DFT results

Nb₄Ni in Fmmm, #69 by r2SCAN → min. optical phonon freq. at Γ (imag. as negative) 75.82 1/cm
ordered Ag₂Si₀.₅Ge₀.₅S₃ in Cm, #8 by PBEsol (remark: without LO-TO splitting) → ω_max(Γ) 550 1/cm
Li₂CsCl₃ in Immm, #71 by PBEsol → average volume per atom 23.7 Å^3/atom
Mg2HgZnS4 in R3m by PBEsol → calculated minimum direct band gap 1.061 eV
WHfMo2S8 in P-6m2 by rVV10 → calculated E_gap 0.00 eV
AlSn3Cu2 in Fmm2, -3.6% uniaxial strain along [010], other dimensions held by PBEsol+D3 → calculated E_gap 0.00 eV
Ca5Bi2O2 in P4/mmm by mBEEF → formation energy from the elements -1.90 eV per atom
MoCo in P4/mmm, #123 by LDA (remark: without LO-TO splitting) → ω_max(Γ) 241 1/cm
ordered AlP₀.₆As₀.₄ in C2, #5, on the lattice of Ga5P3As2 by PBEsol → min. optical phonon freq. at Γ (imag. as negative) 121.7 1/cm, ⟨ε_∞⟩ 8.752, zero-frequency electronic refractive index (directional average) 2.958
Mg₂HgCd₃S₃Te₃ in P31m, #157 by SevenNet-l3i5 (machine-learned potential) → formation energy from the elements -0.63 eV per atom
ordered GaP₀.₅Sb₀.₅ in Cm, #8 by PBEsol → calculated E_gap 0.34 eV
ordered GaP₀.₂As₀.₄Sb₀.₄ in R3m, #160 by r2SCAN → formation energy from the elements -0.32 eV per atom
Rh₃NiGa₂ in Cmmm, #65 by r2SCAN → D(E) averaged from about 0.2 eV below to about 0.2 eV above E_F 0.419 states/eV per atom, spin polarisation in the vicinity of the Fermi level -50.82 %, largest atomic spin magnetic moment 1.067 μB
Mg2CoAg in P4/mmm by PET-OMAD-S (machine-learned potential) → polycrystalline shear modulus in the Voigt-Reuss-Hill approximation 35.36 GPa, VRH Young's modulus 92.66 GPa, C11 122.7 GPa, C12 58.54 GPa, C13 74.14 GPa, C33 83.57 GPa
W₃Ti in Pmm2, #25, on the lattice of W3Mo by r2SCAN → average nearest-neighbor distance 2.588 Å, mean first-shell distance at the Ti site 2.883 Å
CoAlSi in P2₁/m, #11 by WC → D(E) averaged from about 0.2 eV below to about 0.2 eV above E_F 0.483 states/eV per atom
ScHgGaAl in Pmmm, #47 by PBEsol → min. optical phonon freq. at Γ (imag. as negative) 85.63 1/cm
AlB2-type HfB₂ in P6/mmm, #191 by PBEsol → mass density 11.38 g/cm3, average nearest-neighbor distance 2.036 Å, lattice constant a 3.128 Å, lattice parameter c 3.445 Å, average distance d_avg from Hf to the 12 nearest atoms 2.496 Å [lab value: density = 11.2 g/cm³ (ceramic, bulk density), a = 3.142, c = 3.476 Å]
HfVTi₂N₄ in Pmm2, #25 by PBEsol → min. optical phonon freq. at Γ (imag. as negative) 195.0 1/cm, electron-phonon coupling constant λ 0.475, electron MFP at room temperature 3.551 nm
SrLaYF₈ in C2, #5 by r2SCAN → hole conductivity effective mass (directional harmonic mean) 2.511 m₀, Γ-point frequency of the computational cell's topmost phonon branch 446.9 1/cm
AgZnSbO₄ in I4̄, #82 by LAK → calculated minimum direct band gap 1.155 eV
YCu₃Al₂ in Cmmm, #65 by r2SCAN → formation energy from the elements -0.46 eV per atom
Ca3Mn2O5 in Immm by PBEsol → net spin moment 0.64 Bohr magnetons per atom
LiCu₃ in Pm3̄m, #221, +3.6% shear strain between [110] and [001] by vdW-DF2 → strain energy 2.233 meV per atom, shear component of the stress tensor 1.422 GPa
Ba₂Ga in I4/mcm, #140 by PBEsol → mass density 4.658 g/cm3, average nearest-neighbor distance 3.464 Å, lattice constant a 8.021 Å, lattice parameter c 7.633 Å, average nearest-neighbor distance at the 10-coordinate Ga site 3.534 Å
TaInSeCl₄ in C2, #5 by PBEsol → calculated minimum direct band gap 1.612 eV
ordered Ga₀.₂Al₀.₈P₀.₄As₀.₆ in I4̄m2, #119, -1.5% uniaxial strain along [110] by HISS → calculated minimum direct band gap 2.553 eV
Ru3Al in Fm-3m by AM05 → D(E) averaged from about 0.2 eV below to about 0.2 eV above E_F 0.983 states/eV per atom, avg. Fermi velocity v_F 2.174 10⁵ m/s, spin polarisation in the vicinity of the Fermi level 0.53 %, largest atomic spin magnetic moment 0.856 μB
LaRu2GeAs in I4mm by PET-OMat-S (machine-learned potential) → min. optical phonon freq. at Γ (imag. as negative) 100.6 1/cm
Y3LuCo4 in Cm, at 5 GPa by r2SCAN → average volume per atom 18.6 Å^3/atom
TiRhGe in P63/mmc by PET-OMAD-S (machine-learned potential) (remark: without LO-TO splitting) → ω_max(Γ) 295 1/cm
ordered LiSn₀.₅Ge₀.₅Se₁.₅S₀.₅ in Cm, #8, +0.8% biaxial strain in the (100) plane by r2SCAN → longest Ge bond length in the first coordination shell 2.377 Å, lattice strain Δd/d_0 of the (100) planes -0.765 %